{"formula": "chalcopyrite silver thiogallate", "sg": "#122", "case": "(110) in-plane biaxial strain of -0.8%", "measured": "unstrained AgGaS2 (chalcopyrite, I-42d): band gap = 2.69 eV (300 K, direct)", "xc": "RS-DDH", "calculated smallest direct gap [eV]": 2.213}
{"formula": "Mg₂GeO₄ (magnesium orthogermanate)", "sg": "#122", "case": "(001) in-plane biaxial strain of +1.5%", "measured": "Mg2GeO4 (spinel, Fd-3m): optical gap = 5.1 eV (film, spectroscopic ellipsometry)", "xc": "r2SCAN", "calculated smallest direct gap [eV]": 3.941}
{"formula": "C₁₂H₇NO₃", "sg": "#2", "case": "external pressure of 3 GPa", "xc": "HISS", "calculated smallest direct gap [eV]": 3.013}
{"formula": "Cs2SnCl5Br", "sg": "I4mm", "case": "on the lattice of Cs2GeCl5Br", "xc": "mBEEF", "calculated smallest direct gap [eV]": 2.899}
{"formula": "SrPbSn2O6", "sg": "I-42m", "xc": "HSE06", "calculated smallest direct gap [eV]": 3.637, "median energy of the optical transitions [eV]": 9.161}
{"formula": "C₂H₁₂F₆N₆Ti", "sg": "#12", "case": "+2.4% biaxial strain in (001), no Poisson relaxation", "xc": "r²SCAN+rVV10", "calculated smallest direct gap [eV]": 3.423}
{"formula": "ZrTiS₄", "sg": "#10", "case": "(100) in-plane biaxial strain of -1.5%", "xc": "rev-vdW-DF2", "remark": "doubtful: the gap is so narrow that the bands may be crossed or inverted", "calculated smallest direct gap [eV]": 0.287}
{"formula": "scheelite-type zirconium germanate", "case": "[100]–[001] shear strain: +2.25%", "xc": "vdW-DF", "calculated smallest direct gap [eV]": 4.126}
{"formula": "Ta₂O₅ (tantala)", "sg": "#55", "case": "[100] axis strained uniaxially by -2%", "measured": "unstrained Ta2O5 (Amm2): band gap = 4.0 eV (powder, diffuse reflectance)", "xc": "HSE06@PBE", "calculated smallest direct gap [eV]": 4.907}
{"formula": "HfClI₃", "sg": "#186", "xc": "r²SCANh", "calculated smallest direct gap [eV]": 4.146}
{"formula": "B₆As₅Sb", "sg": "#8", "case": "(001) in-plane biaxial strain of +1%", "xc": "GLLB-SC", "calculated smallest direct gap [eV]": 1.454}
{"formula": "AgCuCdSiTe4", "sg": "I-4", "case": "-0.8% biaxial strain in the (001) plane", "xc": "HSE06", "calculated smallest direct gap [eV]": 1.193, "energy relative to the unstrained cell [meV/atom]": 0.631, "mean in-plane stress, positive in tension [GPa]": -0.426}